Computed values

HISS run on Co2RuSi2 [R3m, No. 160], keeping the Co2NiSi2 lattice finished: calculated band gap = 0.00 eV
HSE06+D3(BJ) run on C24H16 [P2_1, No. 4], under 4 GPa finished: calculated band gap = 1.06 eV [experiment: C24H16 (P21): optical gap 2.21 eV (film, UV-vis absorption onset)]
PBEsol run on Ca2CdPBi [Cmc21] (remark: doubtful: the gap is so narrow that the bands may be crossed or inverted) finished: calculated band gap = 0.03 eV
r²SCAN+D3(BJ) run on C22H18N4O6S2 [P21/c], +1.5% uniaxial strain along [100] finished: calculated band gap = 1.57 eV
r2SCAN run on Mg8Ag6AlSn [I4/mmm] finished: calculated band gap = 0.00 eV
LDA run on GaS [R-3m, No. 166], under 2 GPa finished: calculated band gap = 1.35 eV [experiment: GaS (3-layer polytype, R-3m): band gap 2.55 eV (film, room-temperature photoluminescence)]
r2SCAN run on Sc2Al3SiGe [P-1, No. 2], P-1 configuration, 100% heteroatomic pairs finished: calculated band gap = 0.00 eV
r²SCAN0 run on ordered Sn0.25Ge0.75Se0.75Te0.125S0.125 [Imm2, No. 44] finished: calculated band gap = 1.21 eV
r2SCAN run on CaMgZn2Se4 [P1, No. 1] (remark: doubtful: a label or description may not fit the structure that was computed) finished: calculated band gap = 2.04 eV
r2SCAN run on Ru5Ir2Ni [R-3m], on the lattice of Ru5Co2Ni finished: calculated band gap = 0.00 eV
B3LYP run on AcLaTl2Te3Se [C2/m, No. 12], Cm configuration, 42% heteroatomic pairs finished: calculated band gap = 2.38 eV
PBEsol run on Ag2In3Bi [Fmm2, No. 42] finished: calculated band gap = 0.00 eV
HSE06 run on Hf4Ta4MnFe7 [P-43m, No. 215] finished: calculated band gap = 0.00 eV
HSE06 run on CaPbSn2O6 [Pmm2, No. 25] finished: calculated band gap = 3.01 eV
LDA run on C18H12Br4 [P-1, No. 2], (001) in-plane biaxial strain of +2.4%, no out-of-plane cell relaxation finished: calculated band gap = 1.57 eV
HSE06 run on Sn4Se5 [I4/m], +3% shear strain between [100] and [001] finished: calculated band gap = 0.00 eV
SCAN run on MgPb3Se3Te [Pmm2, No. 25] finished: calculated band gap = 0.37 eV
BEEF-vdW run on GeSiO4 [I41md], +1.5% biaxial strain in the (001) plane finished: calculated band gap = 2.62 eV
vdW-DF2 run on IrPb2 [Fm-3m, No. 225] finished: calculated band gap = 0.00 eV
HSE06+D3(BJ) run on Ga2S2Te [R-3m] finished: calculated band gap = 0.00 eV
PBEsol run on MgAl2Se4 [I-42m] finished: calculated band gap = 2.01 eV
PBEsol run on Pb2Hf2ZrO8 [C2/m, No. 12], under 15 GPa finished: calculated band gap = 2.93 eV
EV93 run on BaAgN [C2/c, No. 15] finished: calculated band gap = 0.63 eV
r²SCAN0 run on LaLu2TaO7 [Cmcm], +1.5% biaxial strain in the (001) plane finished: calculated band gap = 6.19 eV
evGW@r²SCAN run on RbCdCl2Br [P4/mmm, No. 123] finished: calculated band gap = 4.20 eV
OFR2 run on IrAg2Ni [I4/mmm] finished: calculated band gap = 0.00 eV
vdW-DF2 run on Ta3Sb4 [I4/mmm, No. 139], keeping the Zr3Sb4 lattice finished: calculated band gap = 0.00 eV
PBEsol run on CaTiF6 [Fm-3m, No. 225], keeping the CaWF6 lattice finished: calculated band gap = 4.70 eV
PBEsol run on SrCaIrRh3 [R3m, No. 160], (11-20)-plane biaxial strain: +1% finished: calculated band gap = 0.00 eV
LDA run on Na2TaBiO6 [R3, No. 146] finished: calculated band gap = 1.08 eV
PBEsol+DMFT run on Ru2CoPt4Ti [P4/mmm, No. 123] (remark: not the ground state) finished: calculated band gap = 0.00 eV
HSE03+SOC run on Au2CuSn4 [R-3m, No. 166] finished: calculated band gap = 0.00 eV